DFT results

C [Fd-3m], -1.2% uniaxial deformation along [111]
functional: DFT (PBEsol)
static dielectric constant: 6
measured: unstrained C (cubic, Fd-3m): static permittivity 5.7

LaSc2In3N6 [P3m1]
functional: DFT (PBEsol)
remark: doubtful
static dielectric constant: 66

Al3As2P [Imm2]
functional: DFT (PBEsol)
static dielectric constant: 11

NaAlSiSe4 [I-4]
functional: DFT (PBEsol)
static dielectric constant: 9

In3GaTeS3 [Pm], +1.5% biaxial strain in the (001) plane, other dimensions held
functional: r2SCAN meta-GGA
static dielectric constant: 15

BaMoO4 [I41/amd]
functional: DFT (PBEsol)
static dielectric constant: 8
measured: BaMoO4 (I41/a): static permittivity 9.84 (microwave dielectric measurement)

PbF3 [Fm-3m]
functional: DFT (PBEsol)
static dielectric constant: 8

Sr4SbBr5 [C2/m]
functional: DFT (PBEsol)
static dielectric constant: 8

K2Na2ZrS3Se [Cm]
functional: DFT (PBEsol)
static dielectric constant: 5

Bi5SbWO12 [P1], (010) in-plane biaxial strain of +4.5%
functional: r2SCAN meta-GGA
static dielectric constant: 36

NaLi2AsBr6 [R-3]
functional: DFT (PBEsol)
static dielectric constant: 12

CaCdAsH [P63mc], +1% uniaxial deformation along [11-20]
functional: r2SCAN+D3(BJ)
static dielectric constant: 15

CdF2 [P42/mnm]
functional: DFT (PBEsol)
static dielectric constant: 8
measured: CdF2 (fluorite, Fm-3m): static permittivity 8.33 (298 K)

CdMg3Se4 [Pmm2]
functional: DFT (PBEsol)
static dielectric constant: 8

Be2Zn2TeS3 [Pm]
functional: r2SCAN meta-GGA
static dielectric constant: 9

CaBr2Cl2 [P-1]
functional: r2SCAN meta-GGA
static dielectric constant: 9